Computed values

Crystal	Space group	System	Theory	Formation enthalpy [eV atom⁻¹]	expt.
Cs2TlAgBr6	Fm-3m	-	r²SCAN+rVV10	-1.22	-
L12 Fe3Pt	Pm-3m	-	OFR2	-0.06	-
lead copper oxide PbCu2O2	C2/c	-	MS2	-0.64	-
rhombohedral PrAlO3	-	-	rev-vdW-DF2	-3.47	-
cubanite (CuFe2S3)	Pnma	-	B3LYP	-0.70	-
KAg2SbS4	I-42m	-	vdW-DF3-opt2	-0.39	-
intermetallic NbAu2	P6/mmm	-	r²SCAN-L	-0.09	-
sphalerite-type CdTe	-	-	rev-vdW-DF2	-0.38	formation enthalpy -24.33 kcal/mol (ZnS type, 298 K)
C15 HoPt2	-	-	DFT (PBE)	-1.11	-
rutile RuO2	-	at the r2SCAN geometry	RPA	-1.01	formation enthalpy -72.8 kcal/mol, or -1.05 eV/atom (298 K)
tetragonal KO2	I4/mmm	-	rev-vdW-DF2	-1.00	formation enthalpy -284.9 kJ/mol, or -0.9843 eV/atom (298.15 K)
cubic SiAs2	-	-	DFT-LDA	-0.02	SiAs2 (Pbam): formation enthalpy -11.1 kJ/mol, or -0.03835 eV/atom (298 K, direct synthesis drop calorimetry)